Task: estimate the rev-vdW-DF2 result for WSeTe [P1, no. 1].
Answer: volume per atom 24 A^3/atom

Task: estimate the PET-OMAD-S (machine-learned potential) result for Pd5AuAgIn5 [Cm] (+0.5% biaxial strain in the (100) plane).
Answer: volume per atom 20 A^3/atom

Task: estimate the SevenNet-0 (machine-learned potential) result for Mn2CoCd [F-43m] (remark: not the ground state).
Answer: volume per atom 15 A^3/atom

Task: estimate the PBEsol result for ordered Rb0.5K0.5C [Pmmn, no. 59].
Answer: volume per atom 25 A^3/atom

Q: What does PBEsol give for Mg4Hg3CdS2Se6 [Cm, no. 8] (+1% uniaxial strain parallel to [010])?
A: The volume per atom is 27 A^3/atom.

Q: What does PBEsol give for MoNi7 [Fm-3m] (-3% biaxial strain in the (001) plane)?
A: The volume per atom is 11 A^3/atom.

Task: estimate the PBEsol result for CrFe2ZnN [P4/mmm].
Answer: volume per atom 10 A^3/atom

Task: estimate the PBEsol result for y-Y2Si2O7 (+1% biaxial strain parallel to (001)).
Answer: volume per atom 13 A^3/atom
Experiment gives unstrained Y2Si2O7 (P21/m) a volume of 12.79 Å³/atom (diffraction).